{"compound": "GaAlIn3P5", "space_group": "Cm", "method": "PET-MAD-S 1.6 (machine-learned potential)", "shear modulus (VRH average) [GPa]": 36.89, "Young's modulus E in the Hill approximation [GPa]": 94.00, "frequency of the highest optical mode at Γ in the computed cell [cm⁻¹]": 419.2, "ΔE_mix vs. Imm2 In3Al2P5 and Imm2 In3Ga2P5 [meV per atom]": 0.284, "Poisson's ratio (Voigt–Reuss–Hill average)": 0.274, "calculated Vickers hardness (empirical relation) [GPa]": 5.570}
{"compound": "AlSc2GaN4", "space_group": "I4/mmm", "method": "PBEsol", "atomic volume [Å^3/atom]": 10.2}
{"compound": "high-temperature clinoenstatite (MgSiO3)", "space_group": "C2/c", "system": "(001) surface, 9.8 Å film", "method": "HSE06@PBE", "computed minimum direct band gap [eV]": 5.025, "measured": "bulk MgSiO3 (enstatite, Pbca): band gap 8.8 eV (300 K, normal-incidence specular reflectance)"}
{"compound": "In4Ni", "space_group": "Ccce", "method": "r²SCAN", "remark": "doubtful: it includes the strain energy of another functional's geometry", "ΔE_f [eV per atom]": -0.08}
{"compound": "epsilon-InSe", "system": "sheet, 3-layer stack", "method": "LDA", "ionization potential (IP) [eV]": 5.70}
{"compound": "CaRuO3", "space_group": "Pnma", "system": "(100) surface, 8.3 Å film", "method": "PBE", "N(E) within ~0.2 eV of E_F [states/eV per atom]": 0.506, "spin polarization near the Fermi level [%]": -26.29, "largest atomic spin magnetic moment [μB]": 1.244}
{"compound": "AuTi", "system": "(110) film, about 7 Å thick, with platinum in place of the outermost gold", "method": "LDA", "net magnetic moment μ [μ_B/atom]": 0.11}
{"compound": "TiBr3", "space_group": "R-3", "system": "sheet, 1L nanosheet", "method": "LDA", "N(E) within ~0.2 eV of E_F [states/eV per atom]": 0.758, "spin polarization near the Fermi level [%]": 98.26, "largest atomic spin magnetic moment [μB]": 0.855}
{"compound": "Al4CuRu", "space_group": "I422", "system": "(100) surface, slab thickness = 12.0 Å", "method": "SevenNet-0 (machine-learned potential)", "surface formation energy [J m⁻²]": 1.33}
{"compound": "HfZrSe2Te2", "space_group": "P3m1", "system": "neutral Se vacancy (next to 3 Zr), 24-atom cell", "method": "PBE+D3(BJ)", "N(E) within ~0.4 eV of E_F [states/eV per atom]": 0.380}
{"compound": "ZrHfO4", "space_group": "P2_1/m", "system": "(010) surface, slab thickness = 5.4 Å", "method": "LDA", "remark": "doubtful: the cell's symmetry or starting geometry may have kept it from a lower structure", "electron affinity χ [eV]": 2.88}
{"compound": "MgCdGa4O8", "space_group": "F-43m", "method": "LDA", "atomic volume [Å^3/atom]": 10.8}
{"compound": "NiCoFe2", "space_group": "P4/mmm", "system": "(110) surface, slab thickness = 4.1 Å", "method": "PBEsol", "mean nearest-neighbor separation [Å]": 2.346, "slab thickness between the outermost nuclei [Å]": 2.168, "shortest nearest-neighbor distance [Å]": 2.338}
{"compound": "SnBa2O4", "system": "(001) film, about 13 Å thick, with strontium in place of the outermost barium", "method": "PBEsol", "ionization potential (IP) [eV]": 4.47}
{"compound": "In4SbAs3", "space_group": "P-43m", "method": "B3LYP", "computed widest DOS gap near the Fermi level E_F [eV]": 0.783, "computed energy gap between occupied and unoccupied states [eV]": 0.783}
{"compound": "Sn2S3Se", "space_group": "Cm", "system": "sheet, 2-layer stack", "method": "PBEsol+D3(BJ)", "remark": "doubtful", "ionization potential (IP) [eV]": 6.15}
{"compound": "δ-GaSe", "space_group": "P63mc", "system": "sheet, 1 layer", "method": "PBE+D3(BJ)", "orientationally averaged effective hole mass (harmonic average) [m0]": 3.004}
{"compound": "CuScS2", "space_group": "P3m1", "system": "(11-20) surface, slab thickness = 9.3 Å", "method": "PBE", "computed minimum direct band gap [eV]": 1.163, "measured": "bulk CuScS2 (P3m1): smallest direct gap 2.3 eV (optical absorption)"}
{"compound": "HgCd3Se4", "space_group": "P-43m", "system": "Cd_Hg⁰, 32-atom supercell, referenced to the pure elements", "method": "revPBE", "remark": "doubtful: it includes the strain energy of another functional's geometry", "defect formation enthalpy ΔH_f [eV]": -0.62}
{"compound": "Zn2MgS3", "space_group": "R3m", "system": "(11-20) surface, slab thickness = 7.7 Å", "method": "HSEsol", "computed band gap E_g [eV]": 3.98}
{"compound": "Al2AsP", "space_group": "Cm", "method": "r²SCAN", "remark": "doubtful: it includes the strain energy of another functional's geometry", "ΔE_mix vs. P63mc AlAs and P63mc AlP [meV per atom]": 6.987}
{"compound": "TaN", "space_group": "P-62m", "method": "PET-OMat-S (machine-learned potential)", "atomic volume [Å^3/atom]": 11.6, "measured": "volume 11.34 Å³/atom (diffraction)"}
{"compound": "SiO2", "space_group": "Pna21", "system": "(010) surface, 14.3 Å film", "method": "PW91", "surface formation energy [J m⁻²]": 2.05, "measured": "SiO2 (amorphous): mean surface energy 0.26 J/m² (296 K, total surface energy (enthalpy), heat of solution)"}
{"compound": "MoHfCN", "space_group": "P3m1", "system": "(11-20) surface, slab thickness = 9.0 Å", "method": "PBE", "mean nearest-neighbor separation [Å]": 2.120, "slab thickness between the outermost nuclei [Å]": 7.664, "shortest nearest-neighbor distance [Å]": 1.991}